Simulation summary

Task: estimate the r2SCAN result for tetragonal Ga2ZnY3 (I4/mmm, no. 139) (I4/mmm site ordering, fraction of unlike pairs = 67%).
Answer: cell volume per atom 22.6 Å³/atom

Task: estimate the HSE06 result for YTaN2O (Pmc21) (at 5 GPa).
Answer: cell volume per atom 12.6 Å³/atom

Task: estimate the SevenNet-0 (machine-learned potential) result for FeCo4Ni2 (R3m) (-1% biaxial strain in the (0001) plane).
Answer: cell volume per atom 10.3 Å³/atom

Q: What does r²SCAN+D3(BJ) give for C12H8AgN5S3 (C2)?
A: The cell volume per atom is 12.6 Å³/atom.

Q: What does r2SCAN give for monoclinic AlLa4SiNO8 (P2_1/c, no. 14)?
A: The cell volume per atom is 15.7 Å³/atom.

As measured, Mg2GeO4 (Fd-3m) at ambient pressure has a volume of 10.01 Å³/atom (diffraction).
Task: estimate the PBEsol result for gamma-Mg2GeO4 (under 10 GPa).
Answer: cell volume per atom 9.6 Å³/atom

Task: estimate the r²SCAN+D4 result for triclinic CH3N3O2Se (P-1, no. 2).
Answer: cell volume per atom 11.7 Å³/atom

Task: estimate the r2SCAN result for monoclinic HgSb2SeSCl2 (Cm, no. 8).
Answer: cell volume per atom 29.0 Å³/atom

As measured, BN (P63/mmc) has a volume of 9.04 Å³/atom (diffraction).
Task: estimate the r²SCAN+rVV10 result for h-BN.
Answer: cell volume per atom 8.8 Å³/atom

Task: estimate the MACE-MPA-0 (machine-learned potential) result for Ta3Ni (Cmmm) (at 8 GPa).
Answer: cell volume per atom 15.7 Å³/atom

Task: estimate the rVV10 result for monoclinic C6Br6 (P2_1/c, no. 14).
Answer: cell volume per atom 20.6 Å³/atom

Task: estimate the EAM (force field) result for MgCu3 (Pmmn) (remark: doubtful: it relaxed to a cell whose proportions differ from the given one's by over 8%).
Answer: cell volume per atom 14.9 Å³/atom